Mg₃CdZn₄O₈ (Pm, #6) (-1.5% (001) biaxial strain) was studied in GGA-PBE, where its unit cell dimension a equals 5.687 Å, its b-axis lattice constant equals 3.284 Å, its unit-cell edge length c equals 10.82 Å, its density equals 4.723 g/cm³, its average nearest-neighbor distance ⟨d_NN⟩ equals 1.994 Å and its shortest Mg–neighbor distance in the first coordination shell equals 1.934 Å.

Within GGA-PBEsol, TiNiSi₄ (P2/c, #13) (under 10 GPa) is found to have a unit cell dimension a of 5.557 Å, a b-axis lattice constant of 4.446 Å, a unit-cell edge length c of 5.931 Å, a density of 4.973 g/cm³, an average nearest-neighbor distance ⟨d_NN⟩ of 2.417 Å and a shortest Ti–neighbor distance in the first coordination shell of 2.526 Å.

Within r2SCAN+D3(BJ), Ga8Te4Se3S (P3m1) is found to have a unit cell dimension a of 3.901 Å, a unit-cell edge length c of 32.70 Å, a density of 5.152 g/cm³ and an average nearest-neighbor distance ⟨d_NN⟩ of 2.488 Å.

Cs2PbO3 (Cmc21) was studied in GGA-PBE, where its unit cell dimension a equals 11.59 Å, its b-axis lattice constant equals 7.877 Å, its unit-cell edge length c equals 6.196 Å, its density equals 6.120 g/cm³ and its average nearest-neighbor distance ⟨d_NN⟩ equals 2.433 Å. Experiment gives Cs2PbO3 (Cmc21) a = 11.32, b = 7.84, c = 6.05 Å (on the paper's own axes).

W₄SSe₇ (Cm, #8) was studied in PBE+D3(BJ), where its unit cell dimension a equals 26.07 Å, its b-axis lattice constant equals 3.264 Å, its unit-cell edge length c equals 5.652 Å, its density equals 9.336 g/cm³, its average nearest-neighbor distance ⟨d_NN⟩ equals 2.503 Å and its cell angle beta (conventional cell) equals 102.5 degrees.

Within r2SCAN+D3(BJ), NbWSe3Te (P3m1) is found to have a unit cell dimension a of 3.438 Å, a unit-cell edge length c of 13.13 Å, a density of 7.924 g/cm³, an average nearest-neighbor distance ⟨d_NN⟩ of 2.597 Å, a shortest W–neighbor distance in the first coordination shell of 2.545 Å and a longest W–neighbour distance in the first coordination sphere of 2.717 Å.

Within GGA-PBEsol, CoNiGeSi (Pmmm, #47) is found to have a unit cell dimension a of 2.815 Å, a b-axis lattice constant of 4.036 Å, a unit-cell edge length c of 4.040 Å, a density of 7.898 g/cm³, an average nearest-neighbor distance ⟨d_NN⟩ of 2.460 Å and a shortest Ge–neighbor distance in the first coordination shell of 2.460 Å.

HgZnSe2 (P3m1) was studied in r²SCAN, where its unit cell dimension a equals 4.169 Å, its unit-cell edge length c equals 27.70 Å, its density equals 6.753 g/cm³, its average nearest-neighbor distance ⟨d_NN⟩ equals 2.522 Å, its shortest Zn–neighbor distance in the first coordination shell equals 2.436 Å and its longest Zn–neighbour distance in the first coordination sphere equals 2.522 Å.

TiSn₂Se₆ (C2/m, #12) (uniaxially strained by -0.5% along [010]) was studied in PBE+D3(BJ), where its unit cell dimension a equals 13.42 Å, its b-axis lattice constant equals 3.714 Å, its unit-cell edge length c equals 8.794 Å, its density equals 5.863 g/cm³, its average nearest-neighbor distance ⟨d_NN⟩ equals 2.636 Å and its shortest Ti–neighbor distance in the first coordination shell equals 2.581 Å.

CdSn₂CuO₄ (P4mm, #99) (under 1 GPa) was studied in rev-vdW-DF2, where its unit cell dimension a equals 3.881 Å, its unit-cell edge length c equals 8.406 Å, its density equals 6.261 g/cm³ and its average nearest-neighbor distance ⟨d_NN⟩ equals 2.133 Å.

Within GGA-PBEsol, Nb₂WMo₂ (C2/m, #12) is found to have a unit cell dimension a of 13.14 Å, a b-axis lattice constant of 4.489 Å, a unit-cell edge length c of 2.768 Å, a density of 11.54 g/cm³, an average nearest-neighbor distance ⟨d_NN⟩ of 2.719 Å and a cell angle beta (conventional cell) of 98.09 degrees.

Within r²SCAN, Ga₂AlAs₂Sb (P3m1, #156) is found to have a unit cell dimension a of 4.123 Å, a unit-cell edge length c of 10.12 Å, a density of 4.883 g/cm³ and an average nearest-neighbor distance ⟨d_NN⟩ of 2.486 Å.